compound & symmetry & case & observed & functional & remark & result \\
\hline
ordered Cd0.2Hg0.8S & R3m & - & - & GGA-PBEsol & - & V/N 25 Å³ per atom \\
WSSe & - & neutral S-on-Se antisite in a sheet, 36-atom supercell & - & GGA-PBE & doubtful & EA 3.4 eV \\
SnSi2C3 & Imm2 & - & - & PET-MAD-S 1.6 (machine-learned potential) & without LO-TO splitting & highest phonon wavenumber at q = 0 (without LO–TO splitting) 809 cm-1 \\
rock-salt tin monoselenide (001) surface & - & film thickness 9.0 Å & SnSe (orthorhombic (GeS-type, Pnma)): ionisation energy 4.92 eV ((100) face, XPS secondary cut-off) & BLYP & - & ionization energy 3.9 eV \\
ordered Hf0.5Zr0.25Ti0.25O2 & I-42m & neutral Hf vacancy, 24-atom cell, μi = μi(pure element) & - & LAK & doubtful: it includes the strain energy of another functional's geometry & formation energy 16.6 eV \\
Hf2ZrS2Se4 & Cm & - & - & rVV10 & doubtful & conduction-band effective mass 0.55 m_e \\
RhCo & R-3m & Ni replacing Rh, 1/16 substitution & - & r²SCAN+rVV10 & - & N(E) within ~0.4 eV of EF 1.000 states/eV per atom; DOS spin polarization near EF -56.45 %; total spin moment ms of the cell 43.04 Bohr magnetons; maximum local spin moment 2.184 Bohr magnetons \\
GaVC2 (10-10) surface & P6_3mc & film thickness 14.3 Å & - & GGA-PBE & - & specific surface energy 1.6 J/m² \\
ordered W0.5Mo0.5S0.5Te1.5 & Pmc2_1 & - & - & DFT-LDA & - & hole eff. mass (directional harmonic avg.) 1.655 m_e \\
ordered Sb2S1.5Te1.5 & - & 2D sheet & - & RPBE & doubtful & ionization energy 5.7 eV \\
4Hb-TaSe2 & P63/mmc & sheet, 1 layer & - & DFT-LDA & - & N(E) within ~0.2 eV of EF 0.606 states/eV per atom \\
ordered Mg0.5Cd0.5S0.5Se0.5 (11-20) surface & P3m1 & film thickness 8.3 Å & - & GGA-PBEsol & - & EA 4.0 eV \\
SiGe & C2/m & (001) surface, 20.1 Å film, hydrogen-capped & - & GGA-PBEsol & - & surface energy referenced to the bulk and molecular H2 0.396 J/m² \\
ordered W0.75Mo0.25O3 & P4mm & - & - & HSE06@PBE & - & calculated maximum bandgap in the neighbourhood of the Fermi energy 1.794 eV; calculated HOMO-LUMO energy gap ΔEHL 1.794 eV \\
FeTi2S4 & C2/m & (001) surface, 10.0 Å film & - & r²SCAN+rVV10 & doubtful: it includes the strain energy of another functional's geometry & specific surface energy 2.0 J/m² \\
La4Si3O12 & R-3m & - & - & MACE-MPA-0 (machine-learned potential) & - & V/N 11 Å³ per atom \\
CuIn2O4 & Fd-3m & neutral native In interstitial, 28-atom supercell & - & GGA-PBE & doubtful & N(E) within ~0.4 eV of EF 0.204 states/eV per atom; DOS spin polarization near EF -67.05 % \\
Ga3Al3AsSb5 & P1 & - & - & DFT-LDA & - & lattice constant a 4.255 Å; lattice constant b 7.351 Å; cell length c 11.23 Å \\
Ga3Al4P7 & R3m & neutral Ga vacancy (site 2 of 3), 42-atom cell, μi = μi(pure element) & - & GGA-PBEsol & - & formation energy 4.5 eV \\
ordered In0.5Ga0.5P0.5As0.5 (11-20) surface & P3m1 & film thickness 8.1 Å & - & PW91 & - & EA 3.7 eV \\
Rb2Sn2O3 & R-3m & Na replacing Rb (site 1 of 2), 1/8 substitution & - & HSE & - & calculated maximum bandgap in the neighbourhood of the Fermi energy 2.426 eV; calculated HOMO-LUMO energy gap ΔEHL 2.426 eV \\
TaW3Ge4Si4 & Cm & - & - & LAK & doubtful: it includes the strain energy of another functional's geometry & enthalpy of mixing ΔH_mix from the Cm end members WGeSi and TaGeSi -1.722 meV per atom \\
ordered NbSe1.25S0.75 & - & 2D sheet & - & rSCAN & - & E_vac − EF 5.9 eV \\
thorium triselenide (ThSe3) & P2_1/m & - & - & MACE-MPA-0+D3(BJ) (machine-learned potential) & doubtful & formation energy per atom -1.4 eV atom⁻¹ \\
NiCu2Al (11-20) surface & R-3m & film thickness 6.5 Å & - & r²SCAN & - & N(E) within ~0.2 eV of EF 0.539 states/eV per atom \\
Sc4AlN5 & Immm & - & - & RPBE & doubtful: it includes the strain energy of another functional's geometry & formation energy per atom -1.7 eV atom⁻¹ \\
C15 ScIr2 & - & neutral Ir vacancy, Ir-rich environment, 24 atoms per supercell & - & PET-OMat-S (machine-learned potential) & - & formation energy 2.0 eV \\
spinel silicon nitride & - & C replacing N, 3.12% C-doped & undoped Si3N4 (c (cubic), Fd-3m): band gap 4.8 eV & mBJ & - & calculated maximum bandgap in the neighbourhood of the Fermi energy 3.415 eV; calculated HOMO-LUMO energy gap ΔEHL 0.000 eV \\
ordered Sn0.125Ge0.25Si0.625 & Pm & - & - & GGA-PBE & - & average nearest-neighbor distance around Sn (CN = 4) 2.588 Å; average nearest-neighbor distance around Ge (CN = 4) 2.465 Å \\
BiSbTe3 & - & sheet & - & PBEsol+D3(BJ) & - & ionization energy 5.1 eV \\
aluminum antimonide (AlSb) & Cmcm & (100)-oriented surface, film thickness 10.9 Å & - & r²SCAN & - & specific surface energy 0.5 J/m² \\
AgCuIn4 & I422 & Pt replacing Ag, 1/4 substitution & - & GGA-PBE & - & substitution energy E_sub -1.2 eV \\